DFT results

* AgLi2S4Sb in I-42m, lattice parameters set to Li2AgAsS4 values: optPBE-vdW theoretical lowest direct band-gap energy E_dir 1.436 eV
* O4Zn2Zr in Imma: BLYP theoretical lowest direct band-gap energy E_dir 2.504 eV
* Li2STe3Tl2 in C2, -0.5% isotropic strain within the (001) plane: PBEsol theoretical lowest direct band-gap energy E_dir 0.598 eV
* Mg3BN3 in P63/mmc, +3% uniaxial strain along [1-100], other dimensions held: r2SCAN theoretical lowest direct band-gap energy E_dir 1.625 eV
* tetragonal S2Si, -0.8% isotropic strain within the (001) plane: HSE06 theoretical lowest direct band-gap energy E_dir 4.304 eV
* CdMg4SSe4 in I-4m2: GW (G0W0@HSE06) theoretical lowest direct band-gap energy E_dir 3.781 eV
* AgGa2KS4 in I-42m: r2SCAN+D3(BJ) theoretical lowest direct band-gap energy E_dir 1.472 eV
* As2CsMg2Na in P4mm: PBE0 theoretical lowest direct band-gap energy E_dir 2.093 eV, arithmetic mean of the Voigt and Reuss shear moduli 11.74 GPa, E_Hill 29.71 GPa, elastic stiffness coefficient c11 64.93 GPa, elastic stiffness coefficient c12 2.96 GPa, elastic stiffness coefficient c13 10.64 GPa
* AsRhTe in P213, lattice parameters set to RhAsSe values: HSE06 theoretical lowest direct band-gap energy E_dir 1.462 eV
* MgZn4S3Te2 in Imm2, on the lattice of CdZn4S3Te2: HSE06 theoretical lowest direct band-gap energy E_dir 2.021 eV
* AsBa4BrClRh in P2/m, -1% axial strain in the [010] direction: HSE06 theoretical lowest direct band-gap energy E_dir 1.447 eV
* Y2Sc2GaN5 in Immm: optB86b-vdW theoretical lowest direct band-gap energy E_dir 0.780 eV
* N2SrTi in P4/nmm: evGW0@r2SCAN theoretical lowest direct band-gap energy E_dir 2.285 eV; vs expt.: band gap 1.63 eV (polycrystal, optical absorption edge)
* Al3AsP2 in C222, pressure: 1.5 GPa: rSCAN theoretical lowest direct band-gap energy E_dir 1.799 eV
* Bi2MgNa2Sr in P-4m2: AM05 (remark: doubtful: the gap is so narrow that the bands may be crossed or inverted) theoretical lowest direct band-gap energy E_dir 0.262 eV
* Ge3Si5 in R3m, -1.6% uniaxial strain along [0001]: HSE06 theoretical lowest direct band-gap energy E_dir 1.350 eV, strain energy per atom 3.071 meV atom⁻¹, uniaxial tensile stress (negative in compression) -2.924 GPa